Simulation summary

r2SCAN+rVV10 gives CsHfTa16Bi2 (P4mm) a ΔEf of -0.02 eV atom⁻¹. RPBE predicts that MgCuGa2 (Cmcm) (slab: large) (remark: +4.15 eV on another face) has an energy of adsorption of C minus that of CO using the Hammer–Hansen–Nørskov revised PBE (RPBE) functional of 3.34 eV. r2SCAN+rVV10 gives Sc4As3Te (Pm-3m) a calculated bandgap energy of 0.00 eV. HSE06 gives SbAs3Se6 (P2_1/m) a calculated bandgap energy of 0.94 eV. r2SCAN+rVV10 predicts that MnSnSb2 (I-42d) has a magnetic moment of 0.00 μB/atom. r2SCAN+rVV10 gives a (010)-oriented CsCdAlTe3 surface (C222_1) a surface formation energy of 0.18 J/m2. r2SCAN predicts that tau1-Fe3Al3Si2 has a bulk modulus K of 155 GPa. r2SCAN predicts that the (10-2) surface of CeZr2N4 (C2/m) has a surface formation energy of 1.46 J/m2. r2SCAN+U+rVV10 predicts that CaPbBi2Mn4Al2O16 (Pm) has a ΔEf of -2.16 eV atom⁻¹. r2SCAN gives TiMnSi4 (F222) a ΔEf of -0.29 eV atom⁻¹. HSE06 gives LuCuI4 (P-3) a V/N of 41.4 Å³ per atom. r2SCAN predicts that NiCu31Ge4 (Pm) has a mass density of 9.04 g/cm³, an energy relative to competing phases of 34 meV atom⁻¹, an atomisation energy per atom of 3.89 eV atom⁻¹ and a D(EF) of 0.32 per eV per atom. band alignment (HSE06, as a correction to r2SCAN+rVV10) predicts that a (21-31)-oriented willemite-type Zn2GeO4 surface (against: CdTe) (remark: about 0.3 eV more on a face of like energy) has a hybrid-functional (HSE06) hole barrier ΔEv from CdTe for the most stable surface of 2.54 eV. r2SCAN predicts that Ti9Ga4B12 (P-6m2) has a shear modulus of 127 GPa and a modulus of elasticity of 310 GPa. HSE06 gives WSb2O8 (Cmcm) a calculated Eg (direct) of 2.62 eV and a calculated Eg^SOC of 2.38 eV. HSE06 gives PaO(CO3)(OH) (P2_1) a calculated bandgap energy of 3.88 eV. r2SCAN+rVV10 predicts that KNaSbAsF10 (P-1) has a self-trapped hole level depth of 4.44 eV and an energy gain upon hole self-trapping of 2.21 eV. r2SCAN+rVV10 predicts that a (011)-oriented orthorhombic IrSi surface has an electron work function of 4.86 eV. Experiment gives IrSi (Pnma) a work function of 5.08 eV (photoemission in UHV). r2SCAN+rVV10 predicts that LiGeSi2As3 (C2/m) has a shear modulus of 17 GPa and a modulus of elasticity of 43 GPa. r2SCAN gives Ge2MoN4 (P-6m2) a shear modulus of 60 GPa and a modulus of elasticity of 147 GPa. r2SCAN predicts that BaCaSiO4 (Pnma) has a magnetic moment of 0.00 μB/atom. r2SCAN+rVV10 predicts that sulvanite Cu3NbS4 (P-43m) has a bulk modulus K of 46 GPa. r2SCAN+D4 predicts that a (10-13)-oriented CdTe3 surface (P-3m1) (remark: perhaps lowered by a distortion) has a surface formation energy of 0.04 J/m2. r2SCAN predicts that PdBi2 (Pa-3) has a magnetic moment of 0.00 μB/atom.